DFT results

PET-MAD-S 1.6 (machine-learned potential) predicts that ZnCuTeF in P4/nmm has a volume of 16.4 Å³ per atom.
PET-OMat-S (machine-learned potential) predicts that LaRuSi3 in Fmm2 has a volume of 18.3 Å³ per atom.
DFT-PBEsol gives Zr2PdN in R-3m (on the lattice of Ti2PdN) a resistivity at 300 K of 21.8 μΩ cm.
PET-OMat-S (machine-learned potential) gives LaRhGe in I4₁md an energy of formation of -0.88 eV per atom.
PBEsol+DMFT gives Zr₂Cr₃Ir in R-3m (keeping the Zr₂V₃Ir lattice) a largest lasting moment of a d shell in the paramagnet of 0.931 μB, a largest instantaneous moment of a d shell of 2.342 μB and a mass enhancement of the quasiparticles of 1.732.
PET-OMat-S (machine-learned potential) predicts that GaAlAs₂ in Pmm2 has a volume of 23.7 Å³ per atom.
DFT-PBEsol predicts that Bi₂Si₂O₇ in C2/m (under an applied pressure of 6 GPa) has a lowest optical phonon at the zone centre (negative if imaginary) of 60.46 cm⁻¹, a mean electronic relative permittivity of 4.371 and a long-wavelength refractive index (mean over directions) of 2.091.
DFT-PBEsol predicts that MgIn₂Se₄ in P-42m has a volume of 27.8 Å³ per atom.
DFT-r2SCAN gives CdZn₃S₃Te in P3m1 (under uniaxial strain of -0.75% in the [1-100] direction) (remark: without LO-TO splitting) a top optical phonon of 334 cm⁻¹.
PBEsol+D3(BJ) gives Rb₂CdO₂ in I4/mmm (remark: doubtful: it includes the strain energy of another functional's geometry) an energy of formation of -1.14 eV per atom.
r2SCAN+rVV10 gives Ba₄AlGa₃O₁₀ in Fmm2 a volume of 14.7 Å³ per atom.
DFT-r2SCAN gives K₃H₂F in P-3m1 (remark: doubtful) a hole mass (harmonic mean over directions) of 2.637 m_e.
DFT-HSE06 gives Ba2Sb in Fm-3m a volume of 46.4 Å³ per atom.
DFT-HSE06 predicts that FePdPt₂ in P4/mmm (under uniaxial strain of +1.5% in the [110] direction, other dimensions fixed) (remark: without LO-TO splitting) has a top optical phonon of 215 cm⁻¹.
DFT-PBEsol predicts that Pb5SSe3Te in I4mm has a volume of 29.0 Å³ per atom.
DFT-PBEsol predicts that MnRuNiAl in F-43m (under uniaxial strain of +0.75% in the [001] direction) has a lowest optical phonon at the zone centre (negative if imaginary) of 202.9 cm⁻¹.
r2SCAN+D3(BJ) gives Al₂SSe₂ in C2/m (remark: doubtful: two programs disagree under rev-vdW-DF2) a mean electron mass of 0.51 electron masses.
DFT-r2SCAN predicts that HfTaNbC₂ in Imm2 (+2% (001) biaxial strain, out-of-plane dimension fixed) has a computed band gap of 0.00 eV.
DFT-PBEsol predicts that YSc₂AlN₄ in Pm has a static permittivity of 16.4.
DFT-PBEsol gives half-Heusler LuNiSb (under an applied pressure of 4 GPa) a lowest optical phonon at the zone centre (negative if imaginary) of 171.2 cm⁻¹, a mean lattice thermal conductivity at 300 K of 15.31 W/(m K) and a mean lattice thermal conductivity at 300 K with a single isotope of each element of 15.54 W/(m K). Experiment gives LuNiSb (F-43m) at ambient pressure a thermal conductivity of 5.9 W/(m K) (polycrystal, 300 K, less the electrons' part, laser flash).
DFT-HSE06 predicts that YPdRhGe₂ in I-4m2 has a density of states within about 0.2 eV of the Fermi level of 0.448 states/eV per atom.
DFT-r2SCAN gives Ca₂NiSbO₆ in Fm-3m a volume of 11.4 Å³ per atom.
DFT (LDA) gives CaTiF₆ in Fm-3m an energy of formation of -3.83 eV per atom.
MACE-MPA-0 (machine-learned potential) gives Hf₄SnC₂Se in P-6m2 a shear modulus (Hill average) of 99.47 GPa, a Young's modulus (Hill average) of 248.5 GPa, an elastic constant C11 of 294.1 GPa, an elastic constant C12 of 104.5 GPa, an elastic constant C13 of 102.6 GPa and an elastic constant C33 of 279.2 GPa.
DFT-r2SCAN gives Ga4AsN3 in P-43m a density of 5.914 g/cm³, a mean distance to the nearest neighbour of 2.057 Å, a lattice constant a of 4.808 Å, a mean distance from As to its 4 nearest neighbours of 2.272 Å and a mean distance from N to its 4 nearest neighbours of 2.027 Å.
DFT-r2SCAN gives MgZnSe₂ in P3m1 (under uniaxial strain of -2% in the [0001] direction) a lattice constant a of 4.124 Å, a lattice constant c of 6.588 Å, a density of 4.238 g/cm³, a mean distance to the nearest neighbour of 2.477 Å, a shortest distance from Zn to its first shell of neighbours of 2.444 Å and a longest distance from Zn to its first shell of neighbours of 2.494 Å.
DFT-HSE06 predicts that B₂AsN in P-4m2 (+1.5% (001) biaxial strain, out-of-plane dimension fixed) has a computed band gap of 0.71 eV.
optPBE-vdW gives In4BAs4Sb in R3m (at 3 GPa) (remark: doubtful) a density of states within about 0.2 eV of the Fermi level of 0.103 states/eV per atom.
DFT-r2SCAN predicts that LiNaMoS₄ in I-4 (remark: without LO-TO splitting) has a top optical phonon of 476 cm⁻¹.
SG4 gives Ge3Si2C in P3m1 a density of states within about 0.2 eV of the Fermi level of 0.105 states/eV per atom.
DFT-PBEsol predicts that BiSeO in I4/mmm (remark: without LO-TO splitting) has a top optical phonon of 390 cm⁻¹.
rev-vdW-DF2 gives Sn₄S₆SeTe in R3m a computed smallest direct gap of 0.275 eV.